Calculated properties

LuTaO4 (lutetium orthotantalate) in P-4m2 / DFT (LDA) / enthalpy of formation -3.43 eV per atom
ordered Hf0.5Zr0.5O2 in P-4m2, +3% shear deformation between [001] and [110] / GW (G₀W₀@PBE) / calculated E_g^dir 6.027 eV
BiFeO3 (bismuth iron oxide) in R3c, alternating spin-up and spin-down (0001) planes / DFT-PBEsol / net magnetization 0.00 μ_B/atom [lab value: BiFeO3 (perovskite): saturation moment per atom = 0.01 μB (in a saturating field, 5 K, weak ferromagnetism of canted antiferromagnet, epitaxial film, SQUID magnetometry)]
HfZrCSe in R3m, +2.4% biaxial strain in the (0001) plane / DFT-PBEsol / (0001) out-of-plane strain -1.644 %
LaNiSi in I41md, -3% biaxial strain parallel to (001) / DFT (LDA) / a 3.990 Å / cell parameter along the c axis 14.08 Å / density 6.689 g cm⁻³ / mean nearest-neighbour distance 2.560 Å / minimum distance from Ni to its nearest neighbors 2.314 Å / d_max from Ni to its first coordination shell 2.348 Å [lab value: unstrained LaNiSi (I41md): a = 4.178, c = 14.066 Å (powder XRD)]
Cu4Mn in R-3m, 4.5 GPa / DFT (LDA) / density of states N(E) averaged over approximately E_F ± 0.2 eV 0.704 states/eV per atom / electron spin polarization in an energy window around E_F 7.47 % / largest local spin magnetic moment μ_spin 1.890 μ_B
InAuO in Cmme / DFT (LDA) / mean atomic volume 18.9 Å^3/atom
PtTi in P4/mmm / PW91 / density of states N(E) averaged over approximately E_F ± 0.4 eV 1.139 states/eV per atom